Simulation summary

HSE06 run on HfPt2O6 (P-31m), (11-20) surface, 10.4 Å film finished: electron affinity (EA) = 5.8 eV
r2SCAN+D3(BJ) run on La2PdCuGe2 (P-6m2), Si substituting for Ge (next to 3 Pd), 12.5% Si (remark: doubtful) finished: density of states within about 0.4 eV of the Fermi energy = 0.526 states/eV per atom
HSE06 run on α-BaCu2Se2 (010), 8.3 Å film finished: computed minimum direct energy gap = 1.790 eV [expt.: bulk BaCu2Se2 (Pnma): band gap = 1.8 eV (powder, 295 K, diffuse reflectance)]
HSE03 run on KScSeTe (R3m), (11-20) surface, 8.2 Å film finished: computed band-gap energy = 2.2 eV
WC run on AgF2H (R-3m), (11-20) surface, 9.2 Å film (remark: doubtful: it includes the strain energy of another functional's geometry) finished: E_surf = 0.2 J m-2
PET-OMat-S+D3(BJ) (machine-learned potential) run on GaAl2B2As5 (R3m) (remark: without LO-TO splitting) finished: highest phonon wavenumber at q = 0 (without LO–TO splitting) = 668 cm^-1
r2SCAN run on Rb2H2SeO2Cl4 (Cmc2_1), neutral H monovacancy (site 1 of 2), 44-atom cell, from the pure elements finished: defect formation energy = 3.0 eV
r2SCAN run on Sc2NiIn (P4/mmm) finished: unit-cell parameter a = 3.213 Å, cell length c = 7.349 Å
PBEsol run on CrPt3 (I4/mmm), neutral Pt-on-Cr antisite, 32-atom cell, Cr-rich finished: defect formation energy = 1.1 eV
PBEsol run on Ni3Ga2Al (P-3m1) finished: density of states within about 0.2 eV of the Fermi energy = 0.433 states/eV per atom
HISS run on TiS (110) (I4_1md), 11.3 Å film finished: computed minimum direct energy gap = 0.887 eV
r2SCAN+rVV10 run on 1T-HfSe2 (P-3m1), Ni substituting for Hf, 1 in 18 finished: unit-cell parameter a = 3.743 Å, cell length c = 6.190 Å, average distance from the dopant site to its 6 nearest neighbors = 2.474 Å, ΔV/V (per-atom volumes) = -0.940 %
PET-MAD-S 1.6 (machine-learned potential) run on CaMg4Sn3 (P4/mmm) finished: E_f = -0.4 eV per atom
LDA run on Cu7Al3 (110) (C2/m), 14.3 Å film finished: density of states within about 0.2 eV of the Fermi energy = 0.291 states/eV per atom
PBEsol run on NbRhPtCu (100) (I-4m2), 5.9 Å film finished: E_vac − E_F = 4.7 eV
r2SCAN run on In5AlP5As (Pm) finished: computed largest energy gap near the Fermi level = 1.125 eV, computed ε(lowest unoccupied) − ε(highest occupied) = 1.125 eV